Simulation summary

Measurements on Fe4N (Pm-3m) find a = 3.799 Å (γ, powder, in multiphase product, ammonia at 450 C, X-ray diffraction).
Q: What does rev-vdW-DF2 give for antiperovskite Fe4N?
A: The unit-cell edge length a is 3.762 Å.

Task: estimate the r2SCAN, corrected for spin-orbit coupling result for BiMg2VO6 (space group Pnma).
Answer: heat of formation -2.44 eV atom⁻¹

Measurements on BiTaO4 (Pnna) find a = 5.638, b = 11.773, c = 4.961 Å (diffraction, on the paper's own axes).
Q: What does B3LYP give for BiTaO4 (space group Pnna)?
A: The unit-cell edge length a is 5.734 Å, the length of lattice vector b is 11.938 Å and the cell parameter along the c axis is 5.048 Å.

In the lab, ZnSnAs2 (I-42d) shows a band gap of 0.73 eV (chalcopyrite, 300 K).
Task: estimate the r2SCAN0 result for chalcopyrite ZnSnAs2 (space group I-42d).
Answer: computed min. direct gap 1.59 eV